{"compound": "hexagonal SiO2", "space_group": "P6_222, hexagonal", "method": "revPBE", "cell volume per atom [A^3/atom]": 14.1, "lab value": "volume 13.23 Å³/atom (diffraction)"}
{"compound": "GeYSbS4", "space_group": "I-4m2", "method": "MACE-MPA-0 (machine-learned potential)", "cell volume per atom [A^3/atom]": 23.7}
{"compound": "monoclinic AlGa4As5", "space_group": "Cm, monoclinic", "system": "+1% uniaxial strain parallel to [010]", "method": "GFN1-xTB (tight binding)", "cell volume per atom [A^3/atom]": 23.7}
{"compound": "monoclinic GaTi2SeS2", "space_group": "C2, monoclinic", "method": "DFT (PBE)", "cell volume per atom [A^3/atom]": 17.2}
{"compound": "Zr4In2BO", "space_group": "P-3m1", "system": "at 4 GPa", "method": "DFT (PBEsol)", "cell volume per atom [A^3/atom]": 17.6}
{"compound": "tetragonal Mo", "space_group": "I4/mmm, tetragonal", "method": "MACE-MPA-0 (machine-learned potential)", "cell volume per atom [A^3/atom]": 16.0, "lab value": "Mo (Im-3m): volume 15.57 Å³/atom (diffraction)"}
{"compound": "tetragonal TiBaO3", "space_group": "P4mm, tetragonal", "system": "biaxial ε∥ = +1.5%, (100) plane", "method": "LAK", "cell volume per atom [A^3/atom]": 13.8, "lab value": "unstrained TiBaO3 (P4mm): volume 12.85 Å³/atom (diffraction)"}
{"compound": "tetragonal InCs2PBr6", "space_group": "P4/mmm, tetragonal", "method": "r2SCAN meta-GGA", "cell volume per atom [A^3/atom]": 34.0}
{"compound": "hexagonal CrWTaC", "space_group": "P-6m2, hexagonal", "method": "DFT-LDA", "cell volume per atom [A^3/atom]": 12.6}
{"compound": "monoclinic BaH2Cu3V2O10", "space_group": "C2/m, monoclinic", "system": "biaxial ε∥ = -1%, (010) plane", "method": "DFT (PBEsol)", "cell volume per atom [A^3/atom]": 11.4, "lab value": "unstrained BaH2Cu3V2O10 (C2/m): volume 11.64 Å³/atom (diffraction)"}
{"compound": "wurtzite GaP", "method": "WC", "cell volume per atom [A^3/atom]": 20.5, "lab value": "GaP (F-43m): volume 20.24 Å³/atom (diffraction)"}
{"compound": "orthorhombic Al2Zn2CoSr", "space_group": "Pmma, orthorhombic", "method": "DFT (PBE)", "cell volume per atom [A^3/atom]": 19.1}
{"compound": "tetragonal Ti2CN", "space_group": "P4/mmm, tetragonal", "method": "DFT (PBE)", "cell volume per atom [A^3/atom]": 9.9}
{"compound": "rhombohedral CoScO3", "space_group": "R-3c, rhombohedral", "method": "DFT (PBEsol)", "cell volume per atom [A^3/atom]": 9.2}
{"compound": "orthorhombic Mo3WS8", "space_group": "Pmm2, orthorhombic", "method": "GFN1-xTB (tight binding)", "remark": "doubtful: it relaxed to a cell whose proportions differ from the given one's by over 8%", "cell volume per atom [A^3/atom]": 17.6}
{"compound": "cubic GaAl3As4", "space_group": "P-43m, cubic", "method": "r2SCAN meta-GGA", "cell volume per atom [A^3/atom]": 22.9}
{"compound": "orthorhombic AlIn2As3", "space_group": "Imm2, orthorhombic", "method": "PET-OMat-S (machine-learned potential)", "cell volume per atom [A^3/atom]": 27.4}
{"compound": "tetragonal HfSi5N8", "space_group": "I-4, tetragonal", "method": "PET-MAD-S 1.6 (machine-learned potential)", "cell volume per atom [A^3/atom]": 10.5}
{"compound": "monoclinic Ti3ZrSi4", "space_group": "P2_1/m, monoclinic", "method": "r2SCAN meta-GGA", "cell volume per atom [A^3/atom]": 15.5}
{"compound": "Hf2ZrCN2", "space_group": "P3m1", "method": "DFT (PBE)", "cell volume per atom [A^3/atom]": 12.2}
{"compound": "orthorhombic VWO4", "space_group": "Cmmm, orthorhombic", "system": "biaxial ε∥ = -2%, (001) plane", "method": "DFT-LDA", "cell volume per atom [A^3/atom]": 9.8}
{"compound": "tetragonal Ni2SrAs2", "space_group": "P4/nmm, tetragonal", "method": "PET-OMat-S (machine-learned potential)", "cell volume per atom [A^3/atom]": 17.5}
{"compound": "tetragonal AuBaTeF", "space_group": "P4/nmm, tetragonal", "method": "DFT (PBE)", "cell volume per atom [A^3/atom]": 25.1}
{"compound": "rhombohedral Ga4InAsSb4", "space_group": "R3m, rhombohedral", "method": "DFT (PBE)", "cell volume per atom [A^3/atom]": 30.0}